Simulation summary

According to r2SCAN, ordered Rb₀.₅Li₀.₅Br in P4/nmm has a lattice constant a of 5.064 Å and a lattice constant c of 9.653 Å. According to LDA, the cerium silver arsenide CeAgAs₂ in P4/nmm has a density of states within about 0.2 eV of the Fermi level of 2.075 states/eV per atom, a spin polarisation near the Fermi level of 45.09 % and a largest spin moment on one atom of 0.238 μB. Experimentally, CeAgAs2 (orthorhombic HfCuSi2 derivative, Pbcm) has an ordered moment of 1 μB (powder, for Ce, neutron diffraction). According to r2SCAN, a neutral sulfur antisite on the germanium site in CuCrGeS₄ in C2/m (28-atom supercell) has a mean outward shift of the defect site's first shell of neighbours of 0.013 Å and a largest shift of a host atom of 0.021 Å. According to HSE06, the (100) facet of La-Au-Ga compound La₂Au₂Ga in P4/mbm (11.8 Å slab) has a computed band gap of 0.00 eV. According to r2SCAN, Zr₂BTe in P6₃/mmc has a bulk modulus of 122 GPa. According to r²SCAN+SOC, CsRbSnBr6 in F-43m (remark: doubtful: it includes the strain energy of another functional's geometry) has a formation energy of -1.55 eV/atom. At the r2SCAN level, the (010) facet of calcium nickel carbide Ca₂NiC₂ in P3̄m1 (8.9 Å slab) shows a work function of 3.01 eV. At the HSE06 level, the (11-20) surface of In3Al2PSb4 in R3m (4.4 Å film) shows a computed band gap of 2.01 eV. According to r²SCAN+rVV10, phosphorus on the oxygen site (site 3 of 5) in B-type Sc₂O₃ in C2/m (sublattice concentration 1/27) has a computed widest gap near the Fermi level of 1.258 eV and a computed gap between filled and empty levels of 0.676 eV. In the lab, undoped Sc2O3 (Ia-3) shows a band gap of 6.0 eV (approximate). According to PBEsol+SOC, the (101) facet of Co-Ni compound CoNi₅ in P4/mmm (4.8 Å slab) (remark: doubtful: it includes the strain energy of another functional's geometry) has a surface energy of 2.69 J/m2. At the rMS-RPBEl level, a neutral Sn vacancy (12-fold site) in Sr3Pd4Sn7 in P-1 (28-atom cell) shows a density of states within about 0.4 eV of the Fermi level of 0.459 states/eV per atom. At the SG4 level, Ta substituting for V (site 1 of 3) in V10Ga6C in P-31m (1 in 20) shows a density of states within about 0.4 eV of the Fermi level of 0.757 states/eV per atom. At the r2SCAN level, AlB₂As₃ in I4̄m2 shows a volume of 16.5 Å³/atom. According to HSE06+BSE, the zinc aluminum oxide ZnAl₂O₄ in Cmcm has a refractive index at 589 nm with excitons of 1.911. In experiments on ZnAl2O4 (gahnite, Fd-3m), the refractive index is 1.78 (at 589 nm). At the HLE17 level, the (100) facet of RbK₂H₂F in I4/mmm (7.9 Å slab) shows an electron affinity of 1.03 eV. According to PET-OMat-S (machine-learned potential), aluminum on the zinc site (site 1 of 2) in monoclinic ZnP₂ (sublattice concentration 1/8) has a substitution energy of -0.02 eV. According to mBEEF, the (010) facet of ruthenium chromium oxide RuCrO₄ in Cmmm (9.6 Å slab) (remark: doubtful) has a density of states within about 0.2 eV of the Fermi level of 0.383 states/eV per atom, a spin polarisation near the Fermi level of 60.52 % and a largest spin moment on one atom of 2.498 μB. At the r²SCAN-L level, the (110) facet of Ni-Cu-Zn-Al compound NiCuZnAl in P4mm (6.1 Å slab) (remark: doubtful) shows a density of states within about 0.2 eV of the Fermi level of 0.387 states/eV per atom. According to PBEsol, Cd₄AlGa₃Bi₄Te₄ in R3m has a formation energy of -0.15 eV/atom. According to mBEEF, Ca₂SiTe₄ in Cmmm has a formation energy of -0.89 eV/atom. According to SCAN, ordered In₀.₈Al₀.₂N in I4̄m2 has a mean electron effective mass of 0.06 m_e. At the HISS level, Th substituting for Ce in CsCeCuS3 in Cmcm (1 in 6) shows a computed widest gap near the Fermi level of 2.307 eV and a computed gap between filled and empty levels of 2.307 eV. According to PBEsol, AlIn7P2Sb6 in Pm has a volume of 31.4 Å³/atom. At the PBEsol level, CsSnBiI₄Br₂ in Cc shows a mean distance from Br to its 2 nearest neighbours of 2.911 Å and a mean distance from I to its 2 nearest neighbours of 3.124 Å.